DFT (r2SCAN) gives OsVLiGe [No. 216] a harmonic average of the effective mass of holes over crystal directions of 0.548 m_e.

MACE-MPA-0 (machine-learned potential) gives TiLi2TeO6 [No. 146] an average volume per atom of 11.1 Å3/atom.

hybrid DFT (HSE06) gives Fe3Ge [Fm-3m] (+2.4% uniaxial strain along [111]) a net magnetic moment μ of 2.13 μ_B/atom. Measurements on unstrained Fe3Ge (Fm-3m) find a saturation moment per atom of 1.323 μB (saturation magnetisation).

GFN1-xTB (tight binding) predicts that Al3In2P5 [No. 119] has an average volume per atom of 23.4 Å3/atom.

DFT-PBEsol gives In2Ni3W [No. 123] (remark: without LO-TO splitting) a maximum zone-center phonon frequency (no LO-TO splitting) of 224 1/cm.

SCAN gives Al2GaZnAg [No. 107] (in the MgZnGaAl2 lattice) a calculated energy gap of 0.00 eV.

DFT (r2SCAN) predicts that V7Cu [Im-3m] has a density of states N(E) averaged over approximately EF ± 0.2 eV of 1.300 states/eV per atom.

BLYP gives AgLi3Cl4 [No. 160] (biaxially strained by +1% in the (0001) plane) a strain-induced change in total energy of 0.499 meV per atom and a mean in-plane stress σ∥ (positive = tensile) of 0.326 GPa.

optB86b-vdW predicts that GaTa2 [No. 139] has an average volume per atom of 17.0 Å3/atom.

SCAN predicts that MnZrBa2O6 [No. 225] (remark: not the ground state) has a maximum local spin moment of 2.664 Bohr magnetons.

PBEsol+SOC predicts that CoCuAl2 [Imm2] has a density of states N(E) averaged over approximately EF ± 0.2 eV of 0.357 states/eV per atom.

PET-OMat-S (machine-learned potential) gives Ga2ZnCuLa [No. 119] an isotropic shear modulus μ (Hill approximation) of 39.77 GPa, an E_VRH of 101.5 GPa, an elastic modulus C11 of 139.6 GPa, an elastic modulus C12 of 34.53 GPa, an elastic modulus C13 of 56.56 GPa and an elastic modulus C33 of 105.0 GPa.